## MnRu in Imma
r²SCAN results
ΔHf: -0.03 eV atom⁻¹

## MgLaYAl in P-43m, #215
PBEsol results
ΔHf: -0.25 eV atom⁻¹

## KMgSbBr2Cl4 in C2, #5
r²SCAN results
remark: doubtful
directionally averaged hole effective mass (harmonic mean): 2.834 m₀

## Ni5Cu in P-6m2, #187, biaxially strained by +0.75% in the (0001) plane
PBEsol results
electronic DOS in a window of about ±0.2 eV centered on the Fermi energy: 1.737 states/eV per atom
near-EF spin polarization: -78.46 %
maximum local spin moment: 0.644 Bohr magnetons
magnetocrystalline anisotropy energy E_MCA (positive favors an easy axis): -0.016 meV/atom
magnetocrystalline anisotropy energy density (positive for an easy axis): -0.235 MJ/m³
local orbital moment on the most magnetic species: 0.046 Bohr magnetons

## Pt2SnGeSe2 in P21, #4, under biaxial strain of -4.5% in the (001) plane, other dimensions fixed
PBEsol results
theoretical Eg^dir: 0.898 eV

## C7H7NO2Te4 in P21/c, #14
rVV10 results
ΔHf: 0.00 eV atom⁻¹

## V5Si in Cmmm, #65, biaxially strained by +2% in the (001) plane
r²SCAN results
volume: 13.3 Å3/atom

## Ti4SnS10 in C2/m, #12, under biaxial strain of +3.6% in the (001) plane, other dimensions fixed
PET-MAD-S 1.6+D3(BJ) (machine-learned potential) results
strain energy Es: 16.02 meV/atom
⟨σ∥⟩ (tension positive): 3.183 GPa

## BaSrPt2Sn6 in Amm2, #38
HSEsol results
volume: 25.7 Å3/atom

## C6H2F4O2 in P21/c, #14
r²SCAN+rVV10 results
electron band mass: 0.60 m₀

## C6H10S2 in P21/c, +0.75% biaxial strain in the (001) plane
r²SCAN+rVV10 results
theoretical bandgap energy: 3.66 eV

## Na2CrO4 in R-3, #148, biaxially strained by +1% in the (0001) plane
PET-OMat-S (machine-learned potential) results
volume: 16.8 Å3/atom
experiment: unstrained Na2CrO4 (Cmcm): volume = 13.84 Å³/atom (diffraction)

## FrAg2CuSe2 in C2/m, #12
r²SCAN results
B0: 15 GPa

## ZrTiNi2Si2 in P-4m2, #115
r²SCAN results
volume: 15.2 Å3/atom

## C2Cl4N3P in Cmcm, at 1.5 GPa
r²SCAN+rVV10 results
volume: 17.5 Å3/atom

## SnGeSi4N8 in Pm, #6, +0.5% [100] uniaxial strain
mBJ results
theoretical Eg^dir: 3.994 eV

## Pd2CuSn in Pmma, #51
PET-MAD-S 1.6 (machine-learned potential) results
lowest Γ-point phonon frequency excluding acoustic modes (imaginary reported as negative): 70.38 cm^-1

## Y5NiSe4 in I4/m, #87
MACE-MPA-0 (machine-learned potential) results
elastic constant C44: 28.65 GPa
ν_VRH: 0.254
longitudinal acoustic velocity (polycrystalline average): 4.518 km s⁻¹
transverse elastic wave velocity in the polycrystal: 2.594 km s⁻¹
ΘD (elastic): 296.5 K

## EuCuSF in P4/nmm
r²SCAN results
maximum local spin moment: 6.563 Bohr magnetons

## In2PSb in P-4m2, at 1.5 GPa
HSEsol results
theoretical bandgap energy: 0.00 eV

## RaSr2PdO5 in Immm, #71
r²SCAN-L results
electronic DOS in a window of about ±0.2 eV centered on the Fermi energy: 0.349 states/eV per atom

## C6N6O3 in P21, #4, under an applied pressure of 6 GPa
HSE06+D3 results
remark: doubtful: it relaxed to a cell whose proportions differ from the given one's by over 8%
theoretical Eg^dir: 3.896 eV

## Al2SSe2 in P-3m1, #164
rev-vdW-DF2 results
B0: 39 GPa

## delafossite PtCoO2, [0001] axis strained by +3%, remaining dimensions unchanged
r²SCAN results
mean nearest-neighbour (NN) spacing: 1.951 angstrom
shortest O nearest-neighbour distance: 1.917 angstrom
first-shell O bond distance (max.): 2.053 angstrom

## K2InBiCl6 in R3, #146
PBEsol results
ΔHf: -1.39 eV atom⁻¹

## AgZn2GaSe4 in I-42m, #121
PBEsol results
volume: 23.3 Å3/atom

## Fe2C in I4/mcm, #140
rev-vdW-DF2 results
theoretical bandgap energy: 0.00 eV

## CrRuIrGa in R3m, -2% uniaxial strain along [1-100]
HSE06 results
remark: doubtful
theoretical bandgap energy: 0.25 eV

## RhNi2Cu2Al5 in P4mm, #99, biaxially strained by +1% in the (001) plane
HSE12s results
electronic DOS in a window of about ±0.2 eV centered on the Fermi energy: 0.272 states/eV per atom

## 1T-TaS2 in P-3m1, #164, -1.5% [11-20] uniaxial strain
rev-vdW-DF2 results
volume: 18.9 Å3/atom
experiment: unstrained TaS2 (Fmm2): volume = 35.06 Å³/atom (diffraction)

## CrCo4Ga3 in P4/mmm, #123, under an applied pressure of 12 GPa
r²SCAN results
volume: 11.0 Å3/atom

## stannite Cu2HgGeS4 in I-42m, -2% biaxial strain in the (100) plane
PBEsol results
theoretical bandgap energy: 0.00 eV
experiment: unstrained Cu2HgGeS4 (high-temperature orthorhombic, Pmn21): band gap = 1.6 eV